First-principles data

formula & space group & system & functional & remark & result & observed \\
\hline
ZnIn2SiO6 & I4/m & - & r²SCAN+D3(BJ) & - & mean electron effective mass 0.27 electron masses & - \\
PbGe$_{2}$Si$_{3}$N$_{8}$ & Pm, #6 & - & DFT (PBEsol) & - & static dielectric constant 14 & - \\
AlRu$_{2}$Ti & P4/mmm, #123 & - & DFT-LDA & - & volume 13 Å³ per atom & - \\
Pb$_{5}$S$_{3}$Se$_{2}$ & R-3m, #166 & +3% isotropic strain within the (0001) plane & PET-OMAD-S (machine-learned potential) & - & energy relative to the unstrained cell 7.890 meV/atom; mean in-plane stress, positive in tension 1.587 GPa & - \\
AlCo$_{2}$CuO$_{4}$ & C2/m, #12 & +1.5% isotropic strain within the (001) plane & AM05 & - & density of states within about 0.2 eV of the Fermi level 0.330 states/eV per atom & - \\
lutetium tantalate & P2/c, #13 & +3% isotropic strain within the (001) plane & DFT (PBE) & - & volume 13 Å³ per atom & unstrained LuTaO4 (P2/c): volume 11.92 Å³/atom (diffraction) \\
AlCuNb$_{2}$ & Pmmm, #47 & +2% isotropic strain within the (001) plane & DFT (PBEsol) & without LO-TO splitting & highest zone-center phonon frequency 341 cm⁻¹ & - \\
B2 YMg & Pm-3m, #221 & - & PET-OMat-S (machine-learned potential) & - & volume 27 Å³ per atom & volume 27.65 Å³/atom (diffraction) \\
rock-salt zirconium nitride & Fm-3m, #225 & - & DFT (PBEsol) & - & density of states within about 0.2 eV of the Fermi level 0.328 states/eV per atom; mean Fermi velocity 10.32 10⁵ m/s & - \\
ZnMg & Pm-3m, #221 & using the AgZn cell parameters & DFT (PBEsol) & - & density of states within about 0.2 eV of the Fermi level 0.289 states/eV per atom; mean Fermi velocity 12.62 10⁵ m/s & - \\
CuMg$_{5}$O$_{6}$ & Cm, #8 & - & SevenNet-0 (machine-learned potential) & - & shear modulus (Hill average) 41.88 GPa; Young's modulus (Hill average) 112.7 GPa; Poisson's ratio (Hill average) 0.345; longitudinal speed of sound in a polycrystal 7.203 km/s; transverse speed of sound in a polycrystal 3.500 km/s; elastic Debye temperature 520.6 K & - \\
Pt$_{2}$GeSi & P2$_{1}$/m, #11 & - & DFT (PBEsol) & - & mean distance from the Pt site to its 10 nearest neighbours 2.706 Å & - \\
SnGeC$_{8}$ & R3m, #160 & - & SevenNet-0 (machine-learned potential) & - & volume 8 Å³ per atom & - \\
NbWSe3Te & P3m1 & -2% biaxial strain in the (0001) plane & rev-vdW-DF2 & - & strain normal to the (0001) plane 0.958 % & - \\
Pb$_{6}$OS$_{5}$ & C2/m, #12 & - & SevenNet-0 (machine-learned potential) & - & formation energy -0.6 eV per atom & - \\
Ga$_{4}$TeSe$_{2}$S & P3m1, #156 & - & PBE+D3(BJ) & doubtful: the gap is so narrow that the bands may be crossed or inverted & calculated smallest direct gap 0.040 eV & - \\
Sn$_{4}$S$_{7}$Se & Cm, #8 & +1.5% isotropic strain within the (100) plane & PBE+D3(BJ) & - & longest distance from Se to its first shell of neighbours 2.714 Å; strain normal to the (100) plane -1.496 % & - \\
Ta$_{2}$AsP & P-6m2, #187 & - & DFT (PBE) & doubtful: it includes the strain energy of another functional's geometry & formation energy -0.7 eV per atom & - \\
BiSbSeTe$_{2}$ & - & ultrathin sheet, biaxial strain ε$_{∥}$ = +1.5% & DFT (PBE) & doubtful & ionization potential 5.2 eV & - \\
Mn$_{8}$Zr$_{3}$Si & P3m1, #156 & -2.4% uniaxial strain parallel to [0001] & CHGNet 0.3.0 (machine-learned potential) & - & energy relative to the unstrained cell 3.106 meV/atom; uniaxial stress, positive in tension -3.206 GPa & - \\
PtPdFeMn & Pmm2, #25 & - & r2SCAN meta-GGA & not the ground state & density of states within about 0.2 eV of the Fermi level 0.535 states/eV per atom; mean Fermi velocity 4.990 10⁵ m/s; spin polarisation near the Fermi level -49.43 %; largest spin moment on one atom 3.955 μB & - \\
inverse Heusler NiFe$_{2}$Si & - & - & PET-OMat-S (machine-learned potential) & - & volume 11 Å³ per atom & - \\
Ti$_{2}$CSi & Pmmn, #59 & - & DFT (PBE) & - & density of states within about 0.2 eV of the Fermi level 0.393 states/eV per atom & - \\
HfZr & P-6m2 & +3% biaxial strain in the (0001) plane, other dimensions held & r2SCAN meta-GGA & - & density of states within about 0.2 eV of the Fermi level 0.765 states/eV per atom; energy relative to the unstrained cell 29.25 meV/atom; mean in-plane stress, positive in tension 6.536 GPa & - \\
ZnHgTe$_{2}$ & P3m1, #156 & +0.5% uniaxial strain parallel to [0001] & DFT-LDA & - & energy relative to the unstrained cell 0.137 meV/atom; uniaxial stress, positive in tension 0.383 GPa & - \\
AlPd$_{3}$Hf$_{2}$Cl$_{2}$ & I-4m2, #119 & - & PBE+D3(BJ) & - & density 8.122 g/cm³; mean distance to the nearest neighbour 2.578 Å; lattice constant a 3.441 Å; lattice constant c 26.73 Å; mean distance from the Hf site to its 6 nearest neighbours 2.681 Å & - \\
SnAu$_{2}$S$_{3}$ & Imm2, #44 & using the Au$_{2}$SnSe$_{3}$ cell parameters & DFT (PBEsol) & doubtful: the cells may differ in a second way, such as a distortion that only some of them made, so their differences needn't come from the stated change & density of states within about 0.2 eV of the Fermi level 0.182 states/eV per atom & - \\
Sn2GeTe3 & P-3m1 & - & HSE06@PBE & - & calculated band gap 0.4 eV & - \\
Zr$_{2}$CaSrO$_{6}$ & P4/mmm, #123 & - & MACE-MPA-0 (machine-learned potential) & - & volume 15 Å³ per atom & - \\
NbZrCN & P4mm, #99 & ordered, space group P4mm, 33% unlike pairs & r²SCAN+D3(BJ)-ATM & - & density of states within about 0.4 eV of the Fermi level 0.367 states/eV per atom; energy relative to the P4mm order with 17% unlike pairs -12.75 meV/atom & - \\
zinc-blende aluminum phosphide & - & - & DFT (PBEsol) & - & mean electronic relative permittivity 8.334; long-wavelength refractive index (mean over directions) 2.887; birefringence (extraordinary less ordinary index) 0.000 & electronic permittivity 7.5 (sphalerite, derived from refractive index measurements), refractive index 2.99 (zinc-blende, at 500 nm) \\
IrCu7 & P4/mmm & +1.5% uniaxial strain along [110] & DFT (PBEsol) & - & density of states within about 0.2 eV of the Fermi level 0.483 states/eV per atom; energy relative to the unstrained cell 1.258 meV/atom; uniaxial stress, positive in tension 2.130 GPa & - \\